Calculated properties

Within r²SCAN, GaAl$_{2}$InAs$_{2}$PSb [Pm] is found to have a volume of 25.1 Å³ per atom.
Within MACE-MPA-0 (machine-learned potential), La$_{3}$ScO [Pm$\bar{3}$m] is found to have a volume of 26.7 Å³ per atom.
Mg$_{2}$ZnO$_{3}$ [I4/mmm] (uniaxial strain ε = -0.8% along [001]) was studied in TM, where its volume equals 9.5 Å³ per atom.
HZnOF [Pnma] was studied in HSE, where its volume equals 9.6 Å³ per atom. When HZnOF (Pnma) is measured, the volume is 9.38 Å³/atom (diffraction).
chalcopyrite ZnGeSb$_{2}$ [I$\bar{4}$2d] was studied in TM, where its volume equals 27.8 Å³ per atom.
CdO [F$\bar{4}$3m] (12 GPa) was studied in optB88-vdW, where its volume equals 15.4 Å³ per atom. In the lab, CdO (Fm-3m) at ambient pressure shows a volume of 12.95 Å³/atom (diffraction).
Within GGA-PBEsol, Rh$_{2}$In$_{3}$Sn [Fmm2] is found to have a volume of 19.4 Å³ per atom.
Ge$_{3}$Sn$_{2}$C$_{3}$ [Fmm2] was studied in GGA-PBEsol, where its volume equals 16.3 Å³ per atom.